monoclinic CoCNO2H5Cl2 (space group C2/c), neutral vacant oxygen site (Va_O), 48 atoms per supercell, pure elements as reference by r²SCAN+rVV10 (remark: doubtful) → defect formation energy 4.3 eV
Au2GeBi2 (space group P-1), (100) surface, 7.9 Å film by PBEsol → mean density of states in a window of roughly ±0.2 eV centred on EF 0.364 states/eV per atom
MgY3O (space group R-3m), Ca substituting for Mg, 1 in 7 by r2SCAN → mean density of states in a window of roughly ±0.4 eV centred on EF 0.732 states/eV per atom
BaPtBi (space group P-6m2), K substituting for Ba, 1 in 8 by SOGGA → mean density of states in a window of roughly ±0.4 eV centred on EF 0.605 states/eV per atom
Rh2As2TeSe (space group P21) by PET-OMAD-S (machine-learned potential) → atomic volume 18 Å3/atom
tetragonal Rh2AuIn (space group P4/mmm), neutral vacant rhodium site (Va_Rh), 32 atoms per supercell, pure elements as reference by r2SCAN → defect formation energy 0.1 eV
tetragonal VCo2Pt (space group P4/mmm), neutral vacant vanadium site (Va_V), simulation box of 32 atoms by r2SCAN (remark: doubtful) → average nearest-neighbor outward relaxation at the defect site 0.003 Å, largest host-atom relaxation distance 0.030 Å
monoclinic Bi3GaS3TeSe2 (space group Pm) by HSE06 (remark: doubtful: it includes the strain energy of another functional's geometry) → mixing energy relative to Bi3GaS3Te3 and Bi3GaS3Se3 in the Pm structure 1.054 meV/atom
Ta2Nb2Ru (space group I4/mmm), (001) surface, 16.3 Å film by r2SCAN → mean density of states in a window of roughly ±0.2 eV centred on EF 1.159 states/eV per atom
cubic V4SbSe8 (001) (space group F-43m), film thickness 10.2 Å by r2SCAN → mean density of states in a window of roughly ±0.2 eV centred on EF 0.342 states/eV per atom, spin polarisation of the electronic states near the Fermi level 66.87 %, largest local magnetic moment (spin contribution) 2.007 μ_B
ScCu4P2, slab model of the (11-20) surface, ≈8-Å-thick layer with the outermost Cu substituted by Co, indices in the ordered crystal's lattice basis by HSE12 → net magnetic moment μ 0.5 μB per atom
CsRbVF2Br4 (space group I-4m2) by HSE06 → calculated VBM–CBM gap 2.6 eV
trigonal ordered W1.5Mo1.5CrN4 (space group P3m1), antimony replacing molybdenum (Sb_Mo) (site 3 of 3), doped with 11.1% antimony by PBEsol (remark: doubtful) → unit-cell parameter a 2.797 Å, c lattice constant 23.48 Å, atomic volume change ΔΩ/Ω0 5.423 %
Ti2TaIr (space group P4/mmm), (110) surface, 8.7 Å film by HSE03 (remark: doubtful: it includes the strain energy of another functional's geometry) → specific surface energy 2.3 J/m2
Ag2CoAlF7 (space group Imma), O substituting for F (next to 2 Co), 1 in 28 by r2SCAN (remark: doubtful: the cell isn't fully relaxed) → total magnetic moment per cell 13 μ_B, largest local magnetic moment (spin contribution) 2.832 μ_B
tetragonal CaLa4Te5 (space group I4/mmm), neutral lanthanum on the tellurium site (La_Te) (next to 4 Ca and 2 La), 50 atoms per supercell, pure elements as reference by SevenNet-0 (machine-learned potential) → defect formation energy 5.1 eV
tetragonal TiAu4 (101) (space group I4/m), film thickness 13.5 Å by PBEsol → work function 5.1 eV
Sc6CoTe2 (space group P-62m), neutral Co interstitial, 27-atom cell by r2SCAN → largest host-atom relaxation distance 0.714 Å
monoclinic La6PSb5 (space group C2/m) by r2SCAN → mean density of states in a window of roughly ±0.4 eV centred on EF 0.126 states/eV per atom
cubic MgZrZn2 (110) (space group Fm-3m), film thickness 11.5 Å by HSEsol → calculated VBM–CBM gap 0.0 eV
hexagonal NdCuSi (space group P63/mmc) by v2-sregTM → mean density of states in a window of roughly ±0.2 eV centred on EF 0.550 states/eV per atom, spin polarisation of the electronic states near the Fermi level 63.95 %, largest local magnetic moment (spin contribution) 2.815 μ_B
geikielite (magnesium metatitanate) (space group R-3) by PBEsol → ΔHf -3.0 eV/atom; vs experiment: formation enthalpy -1570 kJ/mol (298 K, Kubaschewski's thermochemical tables)
tetragonal WRu2 (001) (space group I41/amd), film thickness 11.7 Å by MVS → mean density of states in a window of roughly ±0.2 eV centred on EF 0.838 states/eV per atom
tetragonal Ba2MnO4 (space group I4/mmm), rubidium replacing barium (Rb_Ba), 1-in-10 replacement by PBEsol (remark: not the ground state) → ΔE_sub 3.7 eV
tetragonal BaAu2GaAl (100) (space group P4/nmm), film thickness 9.2 Å by HSE06 → work function 3.5 eV
trigonal Ru4RhNi (space group P3m1) by HSE06 → calculated VBM–CBM gap 0.0 eV
AlSn4, (001) film, about 13 Å thick by LDA (remark: doubtful) → mean density of states in a window of roughly ±0.2 eV centred on EF 0.488 states/eV per atom
tetragonal PtAuCuIn (space group I-4m2), iron replacing platinum (Fe_Pt), 1-in-8 replacement by PBEsol → mean density of states in a window of roughly ±0.4 eV centred on EF 0.355 states/eV per atom, spin polarisation of the electronic states near the Fermi level -14.02 %, largest local magnetic moment (spin contribution) 2.486 μ_B
orthorhombic ordered Cd0.25Hg0.75Se (space group Pmn21), phosphorus replacing selenium (P_Se) (site 1 of 3), 1-in-16 replacement by vdW-DF2 (remark: doubtful: it includes the strain energy of another functional's geometry) → ΔE_sub 1.4 eV
GaSnTe (space group R-3m) by LDA → ΔHf -0.1 eV/atom
Ba2Mg2Au2Si3Ge (space group C2) by r2SCAN → ΔHf -0.5 eV/atom
AlB2-type yttrium disilicide, silver replacing yttrium (Ag_Y), 1-in-8 replacement by PBEsol → ΔE_sub 3.7 eV